{"formula": "SrCu5Te6", "sg": "C2/m", "xc": "DFT (PBEsol)", "E_form [eV per atom]": -0.20}
{"formula": "SnCdPbS3", "sg": "P3m1, trigonal", "xc": "hybrid DFT (HSE06)", "calculated E_g (direct) [eV]": 0.855}
{"formula": "CdAuKTe2", "sg": "P2/c, monoclinic", "xc": "DFT (PBEsol)", "polycrystalline shear wave velocity [km/s]": 0.840, "Debye temperature (elastic) [K]": 87.58}
{"formula": "In2TaNbO8", "sg": "P2", "xc": "DD-RSH-CAM", "calculated band gap [eV]": 5.94}
{"formula": "Sn2CrO6", "sg": "P42/mnm, tetragonal", "case": "-2.4% axial strain along [110] at fixed cross-section", "xc": "hybrid DFT (HSE06)", "largest single-site spin moment (m_max) [μ_B]": 2.049}
{"formula": "ordered Ga0.875Al0.125As0.25Sb0.75", "sg": "R3m, rhombohedral", "xc": "hybrid DFT (HSE06)", "remark": "doubtful: it includes the strain energy of another functional's geometry", "E_form [eV per atom]": -0.29}
{"formula": "InPdPt2Mg4", "sg": "R-3m, rhombohedral", "xc": "PET-OMat-S (machine-learned potential)", "single-crystal elastic constant C44 [GPa]": 24.77, "Poisson's ratio (Hill)": 0.366, "polycrystalline longitudinal elastic wave velocity v_l [km/s]": 3.830, "polycrystalline shear wave velocity [km/s]": 1.763, "Debye temperature (elastic) [K]": 228.6}
{"formula": "LaF3", "sg": "P63/mmc, hexagonal", "lab value": "volume = 13.70 Å³/atom (diffraction)", "xc": "DFT (PBEsol)", "atomic volume [Å^3/atom]": 13.5}
{"formula": "CaSiSeO6", "sg": "P312", "xc": "DFT (r2SCAN)", "Hill shear modulus [GPa]": 79.95, "Young's modulus E in the Hill approximation [GPa]": 201.8, "single-crystal elastic constant C11 [GPa]": 353.1, "single-crystal elastic constant C12 [GPa]": 123.6, "single-crystal elastic constant C13 [GPa]": 61.48}
{"formula": "chalcopyrite CdSiAs2", "case": "biaxially strained by -2.25% in the (100) plane", "xc": "DFT (PBEsol)", "conduction-band effective mass [m_e]": 0.06}
{"formula": "Hg3Zn3Se5Te", "sg": "P3m1", "xc": "SevenNet-l3i5 (machine-learned potential)", "single-crystal elastic constant C44 [GPa]": 13.37, "Poisson's ratio (Hill)": 0.349, "polycrystalline longitudinal elastic wave velocity v_l [km/s]": 3.175, "polycrystalline shear wave velocity [km/s]": 1.528, "Debye temperature (elastic) [K]": 168.2}
{"formula": "ordered In0.5Ga0.5Bi", "sg": "C2/m, monoclinic", "xc": "PET-MAD-S 1.6 (machine-learned potential)", "remark": "without LO-TO splitting", "maximum zone-center phonon frequency (no LO-TO splitting) [cm-1]": 163}
{"formula": "chalcopyrite CdSnP2", "sg": "I-42d", "case": "+5.4% shear strain between [110] and [001]", "lab value": "unstrained CdSnP2 (I-42d): band gap = 1.2 eV", "xc": "hybrid DFT (HSE06)", "calculated E_g (direct) [eV]": 1.024, "hole effective mass (harmonic mean over directions) [m_e]": 0.188, "strain energy per atom [meV/atom]": 10.30, "shearing stress [GPa]": 2.394}
{"formula": "PtCoO2", "sg": "R-3m", "case": "+1.5% uniaxial strain along [0001]", "xc": "PET-OMAD-S (machine-learned potential)", "strain energy per atom [meV/atom]": 3.542, "uniaxial stress (tension positive) [GPa]": 7.566}
{"formula": "Sc3Y4BN8", "sg": "P3m1", "xc": "PET-OMAD-S (machine-learned potential)", "remark": "without LO-TO splitting", "maximum zone-center phonon frequency (no LO-TO splitting) [cm-1]": 1173}
{"formula": "CoSc2CGe", "sg": "C2/m, monoclinic", "xc": "DFT (r2SCAN)", "density of electronic states g(E) within roughly 0.2 eV on either side of the Fermi level [states/eV per atom]": 0.533}